PBEsol0 run on ordered Ge0.375Si0.625 (space group Amm2), +4.5% biaxial strain in the (001) plane (remark: doubtful) finished: computed maximum bandgap in the neighbourhood of the Fermi energy = 0.939 eV, computed ε(lowest unoccupied) − ε(highest occupied) = 0.939 eV
LDA run on Cl5Cs4GeI7Sn (space group P1) finished: computed band gap Eg = 0.39 eV
revPBE run on CuPSr (space group P63/mmc), Se(P), 1/8 substitution (remark: doubtful: it includes the strain energy of another functional's geometry) finished: substitution energy = -0.10 eV
r2SCAN+rVV10 run on diamond-cubic germanium(110) surface, H-terminated 18.3 Å slab (remark: doubtful: it includes the strain energy of another functional's geometry) finished: excess energy per unit surface area vs. the bulk and free H2 molecules = 0.446 J/m^2
r²SCAN run on tetragonal thallium monosulfide (space group I4/mcm) finished: cell volume per atom = 26.8 Å³/atom [lab value: volume 25.76 Å³/atom (diffraction)]
r²SCAN run on Li2Sn5 (space group P4/mbm), (100) surface, 10.2 Å film finished: workfunction = 3.90 eV
PBE run on B2Co2La(100) surface (space group I4/mmm), 3.6 Å thin film finished: near-Fermi-level density of states (DOS, window half-width ≈ 0.2 eV) = 0.519 states/eV per atom
PBEsol run on HfN6Nb5 (space group P-6m2), C(N) (site 2 of 3), 5.56% C-doped finished: near-Fermi-level density of states (DOS, window half-width ≈ 0.4 eV) = 0.246 states/eV per atom